Simulation summary

[r²SCAN] tetrataenite (FeNi) (remark: doubtful: it includes the strain energy of another functional's geometry): relative energy E_rel vs. the CsCl-type polymorph = -138.3 meV per atom
[GGA-PBE] pyrochlore Y2Hf2O7 (space group Fd-3m), +0.5% uniaxial strain along [110]: theoretical electronic band gap = 3.31 eV
[PET-OMAD-S (machine-learned potential)] SbBN2 (space group P3m1) (remark: without LO-TO splitting): top zone-centre optical mode = 829 cm⁻¹
[DFT-LDA] HfZr3O8 (space group Pmm2): a-axis length = 3.554 angstrom, lattice parameter b = 7.107 angstrom, c = 5.105 angstrom, crystal density = 7.471 g/cc, average nearest-neighbor distance = 2.067 angstrom
[GGA-PBE] MgLu₄Pd₂Zn (space group R3̄m), biaxially strained by -1.2% in the (0001) plane: out-of-plane strain ε⊥ for the (0001) orientation = 1.120 %
[GGA-PBE] NiAs-type MoN, uniaxial [11̄00] strain of +3%: cell volume per atom = 10.2 Å3/atom; vs measured: unstrained MoN (P63mc): volume 10.01 Å³/atom (diffraction)
[HSE06@PBE] Ge2CO6 (space group C222): theoretical electronic band gap = 5.16 eV
[SevenNet-0 (machine-learned potential)] CsLaAl₂Ge₂ (space group Pmm2) (remark: without LO-TO splitting): top zone-centre optical mode = 316 cm⁻¹